Calculated properties

At the DFT (PBEsol) level, AlBPSb [P3m1] shows a G_VRH of 58.02 GPa, a Young's modulus (Voigt–Reuss–Hill average) of 143.6 GPa, a single-crystal elastic constant C11 of 181.0 GPa, a single-crystal elastic constant C12 of 49.62 GPa, a single-crystal elastic constant C13 of 33.90 GPa and a single-crystal elastic constant C33 of 224.3 GPa.
At the r2SCAN meta-GGA level, PtAlO4 [Pmmm] shows a formation energy from the elements of -1.58 eV/atom.
According to r2SCAN meta-GGA, Ni substituting for V in Ta2VO6 [P42/mnm] (1 in 4) (remark: not the ground state) has a total spin moment per cell of 10.96 Bohr magnetons and a highest spin magnetic moment among all atomic sites of 2.205 Bohr magnetons.
According to HISS, NaAgIn2Te4 [I-42m] has a theoretical lowest direct bandgap of 1.343 eV and a hole eff. mass (directional harmonic avg.) of 0.356 mₑ.
At the DFT (PBEsol) level, RbNaCuAs [Ama2] shows a CBM effective mass of 0.26 mₑ.
At the r2SCAN meta-GGA level, the (110) surface of Ti-Ta-Nb compound Ti₃TaNb [C2/m] (12.8 Å film) shows a DOS near EF (about ±0.2 eV) of 1.452 states/eV per atom.
At the HISS level, the (101̄1) surface of CaMg₂O₈P₂ [P3̄] (3.8 Å film) (remark: doubtful: it includes the strain energy of another functional's geometry) shows a surface energy of 0.56 J/m^2.
According to vdW-DF3-opt2, Hg substituting for Cd (site 3 of 8) in Cd4SSe3 [P3m1] (1 in 24) (remark: doubtful: it includes the strain energy of another functional's geometry) has an energy of substitution of 0.90 eV.
At the HSE06 hybrid DFT level, the Mn-Fe compound Mn₂Fe₅ [P1̄] (remark: doubtful: it includes the strain energy of another functional's geometry) shows a formation energy from the elements of 0.15 eV/atom.
According to optB88-vdW, an atomically thin sheet of AsBiSe₃ [R3m] (1 layer) has a formation energy from the elements of -0.16 eV/atom.
At the HSE06 hybrid DFT level, Ga substituting for Cd (next to 3 S and 1 Se) in Cd6S4SeTe [P1] (1 in 24) shows a theoretical largest energy gap near the Fermi level of 0.928 eV and a theoretical HOMO-LUMO energy gap ΔEHL of 0.000 eV.
At the DFT (PBEsol) level, TaNb₂Ge₆ (tantalum niobium germanide) [C222] shows a DOS near EF (about ±0.2 eV) of 0.417 states/eV per atom, a G_VRH of 118.3 GPa, a Young's modulus (Voigt–Reuss–Hill average) of 285.1 GPa, a Voigt-Reuss-Hill Poisson ratio ν_VRH of 0.205, a polycrystalline longitudinal sound velocity of 5.843 km/s and a speed of sound (shear waves, polycrystal) of 3.558 km/s.
At the HSE06 hybrid DFT level, neutral Vac_Cu in Zr-Ir-Cu compound ZrIr₂Cu [P4/mmm] (32-atom cell, from the pure elements) (remark: doubtful: it includes the strain energy of another functional's geometry) shows an E_form of 2.19 eV.
At the DFT (PBEsol) level, Ga_Zn in Mg₃Cd₂ZnS₆ (magnesium cadmium zinc sulfide) [P3m1] (1 in 4) shows an energy of substitution of 1.10 eV.
At the evGW0@PBEsol level, Ruddlesden–Popper O₇Sr₃Ti₂ shows a theoretical band-gap energy of 4.35 eV. Measurements on it find a band gap of 3.44 eV (powder, 295 K, diffuse reflectance).
According to MS-B86bl, Sb_Se in Se₂Te₄W₃ [P6̄m2] (1 in 8) (remark: doubtful: it includes the strain energy of another functional's geometry) has an energy of substitution of 1.83 eV.
At the r2SCAN meta-GGA level, a neutral Cu vacancy in MgCu2Zn10 [P-1] (26-atom cell) shows a DOS near EF (about ±0.4 eV) of 0.287 states/eV per atom.
According to HSE06 hybrid DFT, Zn_Au in Au-Ag-In-Sn compound Au₂AgIn₂Sn [P4̄m2] (1 in 8) has an energy of substitution of 0.56 eV.
According to optB88-vdW+U, GeO₈SiU₂ [C2] has a total spin moment per cell of 8 Bohr magnetons and a highest spin magnetic moment among all atomic sites of 2.060 Bohr magnetons.
At the r2SCAN meta-GGA level, a thin film exposing the (001) face of Sc₄TiSb₅ (scandium titanium antimonide) (about 14 Å thick ({100} on the underlying cubic axes), with La for the outermost Sc) shows a theoretical band-gap energy of 0.00 eV.
At the DFT-LDA level, an atomically thin sheet of At₂Pb [P6₃mc] (2 layers) shows an ionization energy of 6.09 eV.
According to HSE06 hybrid DFT, the (110) surface of Fe-Pd-Cu compound FePd₂Cu [P4/mmm] (5.8 Å film) has a net magnetization of 0.97 μB/atom.
At the r2SCAN meta-GGA level, Cd₃SSeTe [P6₃mc] shows a length of lattice vector a of 4.378 Å and a c-axis length of 21.45 Å.
According to DFT (PBEsol), the (101) surface of Zr-Fe-Rh compound Zr₅Fe₄Rh [P4/mmm] (12.4 Å film) has a net magnetization of 0.31 μB/atom.